DFT results

Calculations on Zr2Ga (space group P63/mmc) with GAM yield a volume of 20.3 Å³/atom. When Zr2Ga (I4/mcm) is measured, the volume is 20.39 Å³/atom (diffraction).
Calculations on GaAl2BP4 (space group Pmm2) (pressure: 4.5 GPa) with RS-DDH yield a calculated band gap of 1.49 eV.